Computed values

tetragonal In2O3 (P-4m2)
functional: SevenNet-0 (machine-learned potential)
average volume per atom: 14.6 Å³ per atom
measured: In2O3 (R-3c): volume 12.61 Å³/atom (diffraction)

monoclinic Hg3Cd4SeTe6 (Cm)
functional: PBE+D3
average volume per atom: 34.2 Å³ per atom